Calculated properties

Formula	Symmetry	System	experimental value	Functional	V/N [Å3/atom]
Ruddlesden-Popper Ba4Zr3S10	No. 139	-	-	r2SCAN	26.5
ZrPt8	No. 139	-	-	MACE-MPA-0 (machine-learned potential)	16.1
Cu2ZnGeS2Se2	No. 5	-	-	PBEsol	19.7
MoCo3	No. 139	-	MoCo3 (P63/mmc): volume 11.69 Å³/atom (diffraction)	PET-OMat-S (machine-learned potential)	11.6
BNH5I	No. 36	-	-	SevenNet-l3i5+D3(BJ) (machine-learned potential)	12.1
In3Ga4Sb3As4	No. 160	-	-	GAM	30.4
rhombohedral bismuth iron oxide	-	-1% biaxial strain in the (11-20) plane	unstrained BiFeO3 (R3c): volume 12.46 Å³/atom (298 K, diffraction)	SevenNet-l3i5 (machine-learned potential)	12.8
NbMn8Co3	No. 156	-	-	SevenNet-0 (machine-learned potential)	11.3
Ta8Si	No. 139	-	-	HSE12	17.6
Sr2ZnGeN	No. 11	-	-	PBEsol	22.6
TaNbSe	No. 99	P4mm order with 27% unlike pairs	-	rVV10	19.8
FePt5	No. 12	-	-	PET-OMat-S (machine-learned potential)	15.2
Ti5Mo4	No. 164	+2.4% biaxial strain in the (10-10) plane	-	HSE03	16.2
BaSrZr2O6	No. 38	-	-	PBEsol	14.4
Mo3Mg	Pm-3n	-	-	LDA	15.1
CdCoC4N4Se4	No. 82	-	-	PBEsol	21.4
Mn4Co8ZnIn3	No. 221	+1% biaxial strain in the (110) plane	-	PET-OMat-S (machine-learned potential)	13.0
Ga5N3As2	No. 5	-	-	r2SCAN	15.1
Li3AgSc8Ni4	I4/mmm	-	-	PET-OMat-S (machine-learned potential)	18.5
TeAs2	No. 164	at 0.5 GPa	-	rev-vdW-DF2	24.8
Sc2CI2	P-3m1	-0.5% biaxial strain in the (0001) plane	-	r²SCAN+D3(BJ)	22.9
Ca6HfS8	No. 225	+1.5% uniaxial strain along [111]	-	r2SCAN	24.3
TaCo4Au	No. 216	no spin	-	PBEsol	12.0
HfZnBi	No. 139	-	-	PBEsol	21.7
SnSSe	No. 6	-	-	HSE06+D3	25.1
WCr4	No. 87	-	-	MACE-MPA-0 (machine-learned potential)	12.8
Ru5Pt4	No. 139	+1% uniaxial strain along [110]	-	SevenNet-l3i5 (machine-learned potential)	14.7
W5Al2C3	R-3m	at 10 GPa	-	SevenNet-0 (machine-learned potential)	12.3
LiScZr2O6	No. 146	-	-	r2SCAN	12.0
MgTe	P-3m1	-	MgTe (P63mc): volume 32.42 Å³/atom (diffraction)	LDA	30.8
VCrPt14	Imm2	-	-	SevenNet-0 (machine-learned potential)	15.3
Ti5Fe4Ni	No. 123	-	-	HSE06	12.7